Calculated properties

r²SCAN gives ScZr4 [Imma] a V/N of 23.4 Å3/atom.
r²SCAN gives intermetallic Ca<sub>3</sub>Rh<sub>4</sub>Sn<sub>2</sub> [C2/m, no. 12] a V/N of 21.9 Å3/atom.
r2SCAN+U gives YNiF<sub>6</sub> (yttrium nickel fluoride) [P-1, no. 2] a V/N of 13.5 Å3/atom.
r²SCAN predicts that intermetallic ScHfAu<sub>2</sub> [P4/mmm, no. 123] has a V/N of 19.4 Å3/atom.
r2SCAN+rVV10 gives Y<sub>3</sub>ScSb<sub>2</sub> (yttrium scandium antimonide) [Immm, no. 71] a V/N of 26.8 Å3/atom.
r2SCAN+U predicts that TiTaO<sub>4</sub> (titanium tantalum oxide) [Cmmm, no. 65] has a V/N of 11.5 Å3/atom.
r2SCAN+rVV10 gives C<sub>4</sub>H<sub>10</sub>ClNO<sub>2</sub> [P2<sub>1</sub>/c, no. 14] a V/N of 8.7 Å3/atom. In the lab, C4H10ClNO2 (P21/c) shows a volume of 9.54 Å³/atom (150 K, diffraction).
r²SCAN gives Ba4EuPd3O12 [C2/m] a V/N of 14.9 Å3/atom.